Computed values

Calculations on Na4SiSe4 (P-421c, No. 114) with r2SCAN yield a mean atomic volume of 25.4 Å3/atom. Experimentally, Na4SiSe4 (Pnma) has a volume of 25.83 Å³/atom (294 K, diffraction).
With r²SCAN+rVV10, we obtain for TeSeO4 (P21, No. 4) a mass density of 5.17 g cm⁻³, an energy relative to competing phases of 18 meV/atom and a cohesive energy of 3.70 eV per atom. Measurements on TeSeO4 (Cc) find a density of 4.927 g/cm³ (X-ray diffraction).